BaEu2ZnO5 (space group Pnma, #62); BLYP; net spin moment: 1.33 μB/atom
Co2MnGe (space group Fm-3m, #225); OFR2; net spin moment: 1.25 μB/atom; vs experiment: saturation moment per atom = 1.278 μB (saturation magnetisation)
Eu3S4 (space group I-43d, #220); r2SCAN; net spin moment: 2.71 μB/atom
CsGdHgSe3 (space group Cmcm, #63); PBE (remark: in its own antiferromagnetic order); net spin moment: 0.00 μB/atom
MoI2 (space group Cmce); r2SCAN+D3; net spin moment: 0.00 μB/atom
LuCoC2 (space group Amm2, #38); PBE; net spin moment: 0.00 μB/atom
CePt (space group Cmcm, #63); HSEsol; net spin moment: 0.54 μB/atom
NiPS3 (space group C2/m, #12); r2SCAN-L (remark: in its own antiferromagnetic order); net spin moment: 0.00 μB/atom